Crystal; Symmetry; Case; Method; Remark; Effective mass of electrons [m_e]; experiment
AlBP₂; P3m1, No. 156; -; DFT-PBE; -; 0.29; -
smithsonite (ZnCO3); R-3c; -; DFT-r2SCAN; -; 0.70; -
K8TeSe3; Pm-3m; -; PBEsol+D3(BJ); -; 0.30; -
indium aluminum phosphide (InAl₂P₃); I4̄m2, No. 119; -; DFT-PBEsol; doubtful; 0.33; -
calcium aluminum sulfide (CaAl₂S₄); I4̄, No. 82; -; DFT-r2SCAN; -; 0.93; -
indium gallium aluminum nitride (InGaAl₂N₄); I4̄, No. 82; -; DFT-PBEsol; -; 0.21; -
rock salt CsH; Fm3̄m, No. 225; -; DFT-r2SCAN; -; 0.47; -
silver platinum chloride (Ag₂PtCl₆); Fm3̄m, No. 225; -; SCAN; -; 0.53; -
TiSiC2; R3m; -; GLLB-SC; doubtful; 0.86; -
gallium aluminum phosphide (GaAlP₂); P4̄m2, No. 115; -; GLLB-SC; doubtful; 0.35; -
cassiterite (SnO₂); -; -; PBEsol+SOC; -; 0.18; electron mass = 0.3 m_e (density-of-states)
KMgH3; Pm-3m; -0.75% uniaxial strain along [111]; PBE+D3(BJ); -; 0.36; -
indium aluminum arsenide (InAl₂As₃); I4̄m2, No. 119; -; r2SCAN+D3(BJ); -; 0.10; -
zinc-blende BeS; F-43m; at 9 GPa; DFT-PBEsol; -; 0.34; -
3C-SiC; F4̄3m, No. 216; -2.4% biaxial strain parallel to (001); revTPSS; -; 0.28; unstrained SiC (zincblende, F-43m): electron mass = 0.31 m_e
ZnTe; F-43m; +1% uniaxial strain along [111]; PBE+D3; -; 0.08; unstrained ZnTe (F-43m): electron mass = 0.13 m_e
zinc blende InP; -; P = 1.5 GPa; GLLB-SC; -; 0.09; InP (F-43m) at ambient pressure: electron mass = 0.077 m_e (conductivity)
rock salt CsBr; -; -; DFT-r2SCAN; -; 0.39; -
ScInAl2N4; P4mm; on the lattice of ScGaAl2N4; DFT-PBEsol; doubtful: the gap is so narrow that the bands may be inverted; 0.21; -
zirconium oxide (ZrO₂); P4₂/nmc, No. 137; uniaxial strain ε = +2% along [110]; mBJ; -; 0.97; -
KInTe2; I4/mcm; on the lattice of TlInTe2; DFT (LDA); -; 0.23; -
tetragonal PbTiO3; P4mm; +1% biaxial strain in the (001) plane; DFT-r2SCAN; doubtful; 0.85; -
rock salt AgCl; -; P = 4 GPa; PBE+D3(BJ); -; 0.26; AgCl (Fm-3m) at ambient pressure: electron mass = 0.3988 m_e (cyclotron resonance)
LiF; Fm-3m; +1.5% uniaxial strain along [001]; DFT-PBE; -; 0.81; -
cubic Li₃Sb; -; -; DFT-PBEsol; -; 0.37; -
K2Te; Fm-3m; +2% biaxial strain in the (001) plane, other dimensions held; DFT (LDA); -; 0.28; -
cubic perovskite CsCaF₃; -; -; PBE+D3(BJ); -; 0.45; -
K₄Li₄Te₃S; I4mm, No. 107; -; DFT-PBEsol; -; 0.27; -
MgGeN₂; R3̄m, No. 166; +1.5% biaxial strain parallel to (0001); PW91; -; 0.40; -
Na7LiO4; P-43m; -; DFT-PBEsol; -; 0.34; -
GeSi₃; P3m1, No. 156; -; WC; doubtful; 0.26; -
chalcopyrite-type LiPN₂; -; -; DFT-PBEsol; -; 0.44; -